crystal  symmetry  system  functional  average volume per atom [Å³/atom]  experiment
chalcopyrite copper gallium disulfide  -  -2.4% (110) biaxial strain  DFT-r2SCAN  18.0  unstrained CuGaS2 (I-42d): volume 18.75 Å³/atom (diffraction)
Mn2Ir2Co2GaSi  P-4m2, tetragonal  -  DFT-r2SCAN  12.6  -